Computed values

When neutral As on the In site in GaIn2BAs4 in Pmm2 (32-atom simulation cell, with respect to the elemental phases) is calculated with HSE06 hybrid DFT (remark: doubtful: it includes the strain energy of another functional's geometry), the E_f is 1.95 eV.
We ran MACE-MPA-0 (machine-learned potential) on Mo replacing Co in AlCo2Si2 in P-3m1 (on 1 of 12 sublattice sites) and found that its ΔE_sub is 2.21 eV.
We ran r2SCAN+rVV10 on a (010)-oriented NiNb5 surface in Cmmm (film 13.2 angstroms in thickness) and found that its E_surf is 2.76 J/m2.
When a neutral Ga vacancy (site 3 of 4) in InGa4NAs4 in Cm (30-atom cell) is calculated with DFT (PBEsol) (remark: doubtful: the moment doesn't fit the electron count, so bands are partly filled on this k-mesh), the net spin magnetic moment per cell is 0.504 Bohr magnetons and the largest on-site spin moment is 0.066 Bohr magnetons.
We ran r2SCAN meta-GGA on a (001)-oriented NiInO3 surface in Pnma (film 10.2 angstroms in thickness) and found that its average DOS within approximately ±0.2 eV of the Fermi level is 0.159 states/eV per atom, its spin polarisation in the vicinity of the Fermi level is 98.50 % and its largest on-site spin moment is 0.940 Bohr magnetons.
When Ga replacing Zn in In2ZnTi in P4/mmm (on 1 of 8 sublattice sites) is calculated with HSE06 hybrid DFT, the average DOS within approximately ±0.4 eV of the Fermi level is 0.300 states/eV per atom.
When Al3In2N5 in C2 is calculated with HSE06 hybrid DFT, the shortest interatomic distance is 1.886 Å.
When a (100)-oriented MnMgGe surface in P4/nmm (film 9.6 angstroms in thickness) is calculated with DFT (PBEsol), the E_vac − E_F is 4.33 eV.
When a neutral P interstitial in In3Ga2Al3P8 in Pm (32-atom cell) is calculated with DFT (PBEsol) (remark: doubtful), the net spin magnetic moment per cell is 0.995 Bohr magnetons and the largest on-site spin moment is 0.162 Bohr magnetons.
We ran HSE06 hybrid DFT on double perovskite MoFeCa2O6 (remark: doubtful) and found that its largest on-site spin moment is 4.115 Bohr magnetons. Experiment gives MoFeCa2O6 (P21/c) an ordered moment of 4 μB (for Fe, neutron diffraction).
We ran HSE06 hybrid DFT on a neutral missing Ba atom in Fe3LaBa2O9 in P-3m1 (45-atom simulation cell, with respect to the elemental phases) (remark: doubtful: it includes the strain energy of another functional's geometry) and found that its E_f is 8.79 eV.
We ran DFT (PBEsol) on Pb substituting for V in VCo3 in Pm-3m (1 in 8) and found that its average DOS within approximately ±0.4 eV of the Fermi level is 1.135 states/eV per atom.